[HSE06+BSE] B2 CsI: n at 589 nm including e–h interaction = 2.046 [experiment: refractive index = 1.7 (at 2500 nm)]
[vdW-DF-C09] W2PbSnS8 in No. 1: density of states within about 0.4 eV of the Fermi energy = 0.430 states/eV per atom, enthalpy of mixing ΔH_mix from the Cm end members SnWS4 and PbWS4 = 7.646 meV per atom
[r²SCAN] Ni4CaO8 in No. 166, -1.5% axial strain in the [0001] direction: cell volume per atom = 12 Å³/atom
[GGA-PBEsol] PtCu2Ir2 in No. 12 (remark: doubtful: it relaxed to a cell whose proportions differ from the given one's by over 8%): lowest ω_opt(Γ) (< 0 if imaginary) = 48.23 1/cm
[GGA-PBEsol] chalcopyrite GaCuTe2 in No. 122, -0.75% axial strain in the [001] direction: strain-induced change in total energy = 0.221 meV per atom, σ (uniaxial, tension positive) = -0.350 GPa
[r²SCAN] Cu3AsS4 in No. 215, (111)-plane biaxial strain: +3%: cell volume per atom = 19 Å³/atom [experiment: unstrained Cu3AsS4 (Pmn21): volume = 18.46 Å³/atom (diffraction)]
[r2SCAN+D3(BJ)] AgN2Te in No. 2: cell volume per atom = 26 Å³/atom
[GGA-PBEsol] Cs3RbCu2P2 in Pm, -2.4% biaxial strain in the (100) plane (remark: doubtful): static dielectric constant = 14